DFT results

Al9Ca2La (C2/m) | DFT-r2SCAN | N(E) within ~0.4 eV of EF 0.417 states/eV per atom
B20 NiSi | rev-vdW-DF2 | N(E) within ~0.4 eV of EF 0.356 states/eV per atom
Sr2IrPdO6 (P-1) | DFT-PBEsol | N(E) within ~0.4 eV of EF 0.439 states/eV per atom | near-EF spin polarization -17.15 % | maximum atom-resolved spin moment 0.973 μB
Cu4InPd (F-43m), Pd_{In}[0] center, vs. pure elements, 24 atoms/cell | AM05 (remark: doubtful: it includes the strain energy of another functional's geometry) | defect formation energy 0.46 eV
Al2GaNiRh2Ti3 (Amm2), Va_{Ti}[0] center (site 2 of 2), vs. pure elements, 27 atoms/cell | r²SCAN+rVV10 | defect formation energy 3.33 eV
ReB2-type B2Ru(10-10) surface, 10.0 Å thin film | DFT-HSE06 | calculated VBM–CBM gap 0.00 eV [measured: bulk B2Ru (Pmmn): band gap = 0 eV (a metal, no gap)]
Ga2SnTi5 (Fmmm), In_{Sn} center, 1 of 4 replaced | AM05 (remark: doubtful: it includes the strain energy of another functional's geometry) | ΔE_sub 0.94 eV
Sr2AgAuBi2 (P-4m2) | SevenNet-l3i5 (machine-learned potential) | bulk modulus B 44 GPa
Hf2LaO14Y3Zr2 (C2/m) | SevenNet-0 (machine-learned potential) | V/N 13.7 Å^3/atom
AsNbNi, (100) thin film, ~9 Å thick, outermost As replaced by Ge | DFT (LDA) | E_vac − EF 4.76 eV
As2PtY2 (P6_3mc) | DFT-PBEsol | ΔEf -1.36 eV/atom
TiV5W6 (Immm) | DFT-PBEsol (remark: without LO-TO splitting) | maximum zone-center phonon frequency (no LO-TO splitting) 311 1/cm
AgSSeY(10-11) surface (R-3m), 11.2 Å thin film | DFT (LDA) | ionization potential (IP) 5.39 eV
AlAs2Ga (P1), Ge_{As} center (site 1 of 6), 1 of 12 replaced | AM05 (remark: doubtful: it includes the strain energy of another functional's geometry) | ΔE_sub 1.66 eV
At2FLa (R3m), two-dimensional crystal, 2 layers thick | r²SCAN+D3(BJ) (remark: doubtful: the result may have an error that comes from the set-up or the analysis) | ionization potential (IP) 6.00 eV
AgCu7 (I4/mmm), (100) surface, 5.5 Å film | DFT-HSE06 | calculated VBM–CBM gap 0.00 eV
GeNbTi(101) surface (P4/nmm), 9.7 Å thin film | WC (remark: doubtful: it includes the strain energy of another functional's geometry) | specific surface energy 2.68 J/m²
Pb3S2Se (C2/c) | DFT-r2SCAN | ΔEf -0.68 eV/atom
MgZr(100) surface (P4/nmm), 9.2 Å thin film | DFT-PBEsol | E_vac − EF 3.50 eV
O16Si4TiZr3 (C2) | MACE-MPA-0+D3(BJ) (machine-learned potential) | bulk modulus B 220 GPa
Ca2Ga3Ir4Zn (P-4m2), Va_{Ir}[0] center (site 2 of 3), calculated in a cell of 40 atoms | DFT-r2SCAN | mean radial shift ⟨Δr⟩ of the defect's first neighbours (negative if inward) -0.122 Å | maximum host-atom displacement 0.155 Å
HfSe4Ti (P2/m) | r²SCAN+D3(BJ) | V/N 23.5 Å^3/atom
Ag3Ni2O6Pt(010) surface (C2/m), 4.5 Å thin film | DFT-HSE06 | net magnetic moment μ 0.25 μB per atom
Cr2Fe5 (I4/mmm) | PET-OMat-S (machine-learned potential) | Voigt–Reuss–Hill shear modulus 76.98 GPa | Young's modulus (Voigt–Reuss–Hill average) 198.4 GPa | elastic constant C11 254.9 GPa | elastic constant C12 113.0 GPa | elastic constant C13 103.2 GPa | elastic constant C33 257.9 GPa
CuIn5Y (P4/mmm), In_{Cu}[0] center, calculated in a cell of 28 atoms | DFT-r2SCAN | N(E) within ~0.4 eV of EF 0.356 states/eV per atom
NbMoCr3C2 (Cm) | DFT-HSE06 | V/N 10.5 Å^3/atom
Ge2Hf2Pt (C2/m) | rev-vdW-DF2 | N(E) within ~0.4 eV of EF 0.426 states/eV per atom
Al3Ir2PdZr3, (10-10) thin film, thickness t ≈ 12 Å (ordered-cell indices), Ti substitution at the outermost Zr sites | DFT-PBEsol | E_vac − EF 4.29 eV
CsS3Sn, (110) thin film, ~7 Å thick, outermost S replaced by Se | HISS | CBM depth below vacuum 2.73 eV
Al3Cu2(11-20) surface (P-3m1), 8.2 Å thin film | DFT (LDA) (remark: doubtful) | N(E) within ~0.2 eV of EF 0.262 states/eV per atom
BC4CuN4 (P-43m), F_{N} center, 1 of 16 replaced | vdW-DF3-opt2 (remark: doubtful: it includes the strain energy of another functional's geometry) | ΔE_sub 1.21 eV
Ag6Au5Sn(001) surface (Immm), 6.1 Å thin film | DFT-HSE06 (remark: doubtful) | N(E) within ~0.2 eV of EF 0.254 states/eV per atom